Computed values

At the r²SCAN level, La2O4Sr [I-42d, tetragonal] shows an energy relative to competing phases of 66 meV atom⁻¹. At the r²SCAN+U level, GeO6Ti2 [C2/m, monoclinic] shows a formation energy of -2.81 eV atom⁻¹. According to r²SCAN, GaTh2GeTe2 [Immm] has a compression modulus of 77 GPa. According to GW (G0W0 from r²SCAN), titanium tetranitrate [P21/c, monoclinic] has a calculated energy gap of 6.10 eV. At the HSE06 level, InLi7S16Si4Zn4 [P2, monoclinic] shows a calculated minimum direct band gap of 1.61 eV. According to r²SCAN+rVV10, AgCoTe4 [P21/c] has a compression modulus of 60 GPa. At the r²SCAN level, Ga4Ge3Ni16Ta6 [I4/mmm, tetragonal] shows a magnetization M of 0.00 μ_B/atom. According to r²SCAN+rVV10, AlSiTe3 [P-31m] has a formation energy of -0.32 eV atom⁻¹. At the r²SCAN level, CsCu2PaSe4 [Amm2, orthorhombic] shows a density of 5.59 g cm⁻³, an E_coh of 4.25 eV atom⁻¹ and a DOS(EF) of 0.309 per eV per atom. At the r²SCAN+U level, permanganate of potash [Pnma, orthorhombic] shows a calculated minimum direct band gap of 2.28 eV. According to r²SCAN, zinc tin diphosphide [Cm, monoclinic] has a formation energy of -0.26 eV atom⁻¹. In the lab, ZnSnP2 (I-42d) shows a formation enthalpy of -86.6 kJ/mol. According to r²SCAN+D4, 1T-GeS2 [P-3m1] has a compression modulus of 40 GPa. Experiment gives GeS2 (amorphous) a bulk modulus of 13.5 GPa. At the r²SCAN level, Ca3FeNb3O13Rb [P21, monoclinic] shows a mean atomic volume of 13.2 Å³ per atom. According to r²SCAN, a (111)-oriented surface of Ga5Os2Si [Pnnm, orthorhombic] has a workfunction of 4.31 eV. According to r²SCAN, a (211)-oriented surface of Heusler HoPbPd2 has a specific surface energy of 1.18 J/m2. At the r²SCAN level, a (110)-oriented surface of Ge2O7Tl2 [C2/m, monoclinic] shows a specific surface energy of 0.71 J/m2. According to r²SCAN, B4C4Nb4Ta3 [Immm, orthorhombic] has a density of 10.25 g cm⁻³, an energy relative to competing phases of 14 meV atom⁻¹, an E_coh of 7.73 eV atom⁻¹ and a DOS(EF) of 0.19 per eV per atom. According to r²SCAN, AlHg2NaO4 [P42/mcm, tetragonal] has a mean atomic volume of 18.2 Å³ per atom. According to r²SCAN, Ca2Li3N4P [P-3m1, trigonal] has a shear modulus of elasticity of 74 GPa and a modulus of elasticity in tension of 174 GPa. At the r²SCAN level, GeMoSc [P4/nmm, tetragonal] shows a density of 6.69 g cm⁻³, an E_coh of 5.07 eV atom⁻¹ and a DOS(EF) of 0.732 per eV per atom. At the r²SCAN level, ScFe2Sn [I4/mmm] shows a maximum local magnetic moment of 2.51 Bohr magnetons, a magnetisation μ0M of 0.00 T, a magnitude of the spin polarization at the Fermi level of 0.00 % and an energy change from FM to the most stable non-FM ordering of -12 meV per magnetic atom. At the r²SCAN level, Cu5Sn2S7 [C2] shows a shear modulus of elasticity of 29 GPa and a modulus of elasticity in tension of 78 GPa. At the r²SCAN level, a (11-2)-oriented surface of CaH2O4Sr [C2/m, monoclinic] shows a specific surface energy of 0.48 J/m2. At the r²SCAN+rVV10 level, GdIn13Se21 [R3, rhombohedral] shows a compression modulus of 35 GPa. At the r²SCAN+rVV10 level, a (001)-oriented surface of CuNi2Te2 [Pmm2, orthorhombic] (without spin polarization) shows a specific surface energy of 0.52 J/m2. According to SCAN, Ir3O [P-3, trigonal] has a density of 16.81 g cm⁻³ and a DOS(EF) of 0.66 per eV per atom. At the r²SCAN+rVV10 level, Bi4SeY5 [I4/m, tetragonal] shows a magnetization M of 0.00 μ_B/atom. According to r²SCAN, OsSi2Sr [Cmcm, orthorhombic] has a formation energy of -0.44 eV atom⁻¹. According to a hybrid's calculation of manganese's light (HSE06 ΔSCF on r²SCAN+U's structure, scaled to measurement), SrMgSn2O6 [R-3] has a photon energy of Mn(II) emission of 2.06 eV. According to r²SCAN+rVV10, sodium metabismuthate [C2/m, monoclinic] (without spin polarization) has a formation energy of -1.29 eV atom⁻¹. At the r²SCAN level, Cu5O [I4/mmm] shows a density of 8.12 g cm⁻³, an energy relative to competing phases of 127 meV atom⁻¹, an E_coh of 3.85 eV atom⁻¹ and a DOS(EF) of 0.20 per eV per atom. According to r²SCAN, Li4NiO12Sn4 [Pc, monoclinic] has a density of 5.48 g cm⁻³, an energy relative to competing phases of 66 meV atom⁻¹ and an E_coh of 4.57 eV atom⁻¹.